DFT results

Ba2NiAlN3 (Pmc21) by DFT-r2SCAN → average volume per atom 17.9 Å3/atom
K13Fe17O32 (potassium iron oxide) (No. 82) by DFT-HSE06 → calculated electronic band gap 2.88 eV
PaTiN3 (Pnma), (100) surface by DFT-r2SCAN → IP 5.11 eV
(11-1) Cs10Rb2TiPb5Sn3S4 surface (No. 2) by r2SCAN+rVV10 (remark: perhaps lowered by a distortion) → surface energy per unit area 0.24 J m⁻²
Ni2ZrS4 (nickel zirconium sulfide) (No. 11) by r2SCAN+rVV10 → maximum on-site magnetic moment 1.24 μ_B, magnetization 0.00 T, unsigned degree of spin polarisation at E_F 0.00 %, FM stabilisation energy against the most favourable competing order -7 meV per magnetic atom
FeAuF5 (C2/c) by r2SCAN+rVV10 → average volume per atom 14.2 Å3/atom
(212) intermetallic CrRhPt2 surface (No. 123) by DFT-r2SCAN → surface energy per unit area 2.20 J m⁻²
TiTcO4 (titanium technetium oxide) (No. 30) by DFT-r2SCAN → net magnetic moment μ 0.00 μB per atom
TaO (R-3m) by the learned potential PET-MAD, at its own relaxed structure and not DFT's → equilibrium volume predicted by a machine-learned interatomic potential 14.11 Å3/atom, E_f (MLIP energies, MLIP-relaxed geometries) -2.039 eV/atom, MLIP energy above competing phases (MLIP-relaxed structures) 134 meV per atom; vs experiment: TaO (Fm-3m): volume 10.50 Å³/atom (diffraction)
Mn3RuSi4 (manganese ruthenium silicide) (No. 146) by DFT-r2SCAN → heat of formation -0.42 eV/atom
HgBeTe2 (mercury beryllium telluride) (No. 122) by AFQMC on cohesion (against r2SCAN+rVV10) → ΔE_coh (AFQMC − DFT) -0.17 eV/atom
Li3Te2 (P-1) by DFT-r2SCAN → density ρ 3.68 g/cc, ΔE vs. competing phases 59 meV per atom, E_coh per atom 2.87 eV/atom
Ba2Ca3O5 (C2/m) by DFT-r2SCAN → heat of formation -2.98 eV/atom
intermetallic FeCo (No. 123) by OFR2 → heat of formation 0.05 eV/atom
ReRuIr2 (Cmcm) by the RPA on the volume (on r2SCAN's orbitals) → equilibrium volume V_0 within the random phase approximation (RPA) 14.10 Å3/atom
Mn2FeAs (Pmmm) by DFT-r2SCAN → average volume per atom 13.6 Å3/atom